DFT results

BaMgS2 (space group R-3m, #166) was studied in PET-OMAD-S+D3(BJ) (machine-learned potential), where its elastic constant C44 equals 41.59 GPa, its Poisson's ratio (Hill average) equals 0.290, its longitudinal speed of sound in a polycrystal equals 5.016 km/s, its transverse speed of sound in a polycrystal equals 2.727 km/s and its elastic Debye temperature equals 318.5 K.
Within LDA, ZrPtGe (space group F-43m, #216) is found to have an elastic constant C44 of 82.08 GPa.
Within SCAN, Fe (space group Fm-3m) is found to have an elastic constant C44 of 318.0 GPa, a Poisson's ratio (Hill average) of 0.251, a longitudinal speed of sound in a polycrystal of 8.189 km/s, a transverse speed of sound in a polycrystal of 4.723 km/s and an elastic Debye temperature of 728.7 K. Experiment gives Fe (Im-3m) a longitudinal speed of sound of 5900 m/s (298 K), a transverse speed of sound of 3224 m/s (293 K) and a Debye temperature of 470 K (compiled low-temperature limit). Experiment gives Fe (α) a Poisson's ratio of 0.29 (298 K, isotropic solid).
Within PET-OMAD-S+D3(BJ) (machine-learned potential), zinc germanium nitride (ZnGeN2) (space group R3m, #160) is found to have an elastic constant C44 of 68.22 GPa.
Within PET-MAD-S 1.6 (machine-learned potential), Li4AgI5 (space group I4/mmm, #139) is found to have an elastic constant C44 of 15.93 GPa.
Within PET-OMat-S (machine-learned potential), HfZr5O6 (space group P-6) is found to have an elastic constant C44 of 141.7 GPa, a Poisson's ratio (Hill average) of 0.204, a longitudinal speed of sound in a polycrystal of 6.223 km/s, a transverse speed of sound in a polycrystal of 3.794 km/s and an elastic Debye temperature of 533.0 K.
Within PET-OMAD-S+D3(BJ) (machine-learned potential), In3GaTe2Se2 (space group P3m1) is found to have an elastic constant C44 of 10.27 GPa and a Poisson's ratio (Hill average) of 0.304.
Within SevenNet-0 (machine-learned potential), copper aluminum oxide (CuAlO2) (space group P3m1, #156) is found to have an elastic constant C44 of 13.14 GPa, a Poisson's ratio (Hill average) of 0.401, a longitudinal speed of sound in a polycrystal of 5.799 km/s, a transverse speed of sound in a polycrystal of 2.354 km/s and an elastic Debye temperature of 353.6 K.
niobium arsenide (NbAs) (space group I41md, #109) was studied in AM05, where its elastic constant C44 equals 92.37 GPa, its Poisson's ratio (Hill average) equals 0.271, its longitudinal speed of sound in a polycrystal equals 6.148 km/s, its transverse speed of sound in a polycrystal equals 3.444 km/s and its elastic Debye temperature equals 441.3 K. Measurements on it find a Debye temperature of 450 K (Weyl semimetal phase, single crystal, calorimetric, thermal relaxation calorimetry).
Within PET-OMAD-S (machine-learned potential), InBSi (space group P63/mmc, #194) is found to have an elastic constant C44 of 2.23 GPa and a Poisson's ratio (Hill average) of 0.386.
InGaNAs (space group P3m1) was studied in GGA-PBE (remark: doubtful), where its elastic constant C44 equals 22.45 GPa, its Poisson's ratio (Hill average) equals 0.357, its longitudinal speed of sound in a polycrystal equals 4.095 km/s, its transverse speed of sound in a polycrystal equals 1.932 km/s and its elastic Debye temperature equals 239.4 K.
Within SevenNet-l3i5+D3(BJ) (machine-learned potential), LiSbO2 (space group R-3m) is found to have an elastic constant C44 of 34.79 GPa.